Formula & Space group & System & Method & Remark & Result & measured \\
\hline
cubic Mo$_{4}$GaSe$_{8}$ & - & neutral selenium vacancy defect (Vac$_\text{Se}$) (3-fold site), 26 atoms per supercell & GGA-PBEsol & - & net magnetic moment of the simulation cell (spin only) 0.088 Bohr magnetons; maximum spin magnetic moment on a single atom 0.026 Bohr magnetons & - \\
antifluorite lithium oxide & - & - & GGA-PBE & - & average ε$_{∞}$ 2.924 & electronic permittivity 2.68 (infrared reflectivity) \\
(11$\bar{2}$0)-oriented InGaP$_{2}$ surface & P3m1, no. 156 & film 8.0 angstroms in thickness & HSE06@PBE & - & computed VBM–CBM gap 2.33 eV & bulk Ga0.5In0.5P (alloy, F-43m): band gap 1.9 eV (298 K, direct, random alloy (disordered Ga/In)) \\
rutile (titanium dioxide) & - & (001) surface, film 5.9 angstroms in thickness & GGA-PBE & - & valence band maximum below the vacuum level 6.88 eV & ionisation energy 7.36 eV (single crystal, (001) face, photoelectron spectroscopy) \\
bcc indium & - & - & GGA-PBEsol & - & volume 25.8 Å³/atom & In (I4/mmm): volume 25.49 Å³/atom (diffraction) \\
(100)-oriented PbSrNb$_{2}$O$_{6}$ surface & I$\bar{4}$2m, no. 121 & film 5.7 angstroms in thickness & r²SCAN & doubtful: the average over energy may be far from the value at the Fermi level itself, and can even change the other way & DOS within ~0.2 eV of E$_{F}$ 0.224 states/eV per atom & - \\
gupeiite (triiron silicide) & - & (110) surface, film 4.0 angstroms in thickness & LDA & - & computed VBM–CBM gap 0.00 eV & bulk Fe3Si (Fm-3m): band gap 0 eV (metallic, no gap) \\
potassium phosphide (K$_{3}$P) & P6$_{3}$/mmc, no. 194 & (0001) surface, film 20.3 angstroms in thickness & r²SCAN & doubtful: it includes the strain energy of another functional's geometry & surface formation energy 0.25 J m-2 & - \\
In3P2Sb & Imm2 & (010) surface, 19.3 Å film & rSCAN & - & valence band maximum below the vacuum level 4.83 eV & - \\
Janus PtSSe & P3m1 & sheet, 2 layers & optB88-vdW & doubtful & valence band maximum below the vacuum level 6.19 eV & - \\
ZrSeTe & P3m1 & sheet, 5 layers & PW91 & doubtful & workfunction 4.86 eV & - \\
MnCoAlSi & F-43m & (110) surface, 4.0 Å film & GGA-PBE & doubtful & workfunction 4.76 eV & - \\
(11$\bar{2}$0)-oriented AlGaO$_{3}$ surface & R3c, no. 161 & film 4.9 angstroms in thickness & WC & - & EA 4.80 eV & - \\
(11$\bar{2}$0)-oriented SrAlGe surface & P$\bar{6}$m2, no. 187 & film 8.6 angstroms in thickness & r²SCAN & - & surface formation energy 0.88 J m-2 & - \\
Sn$_{4}$Se$_{5}$S$_{3}$ & Cm, no. 8 & - & HSE06@PBE & - & computed largest E$_{g}$ near the Fermi energy 1.085 eV; computed HOMO-LUMO gap 1.085 eV & - \\
InGaO$_{3}$ & R3c, no. 161 & neutral oxygen self-interstitial (O$_\text{i}$), 40-atom supercell, elemental reference states & GGA-PBEsol & - & energy of formation 2.01 eV & - \\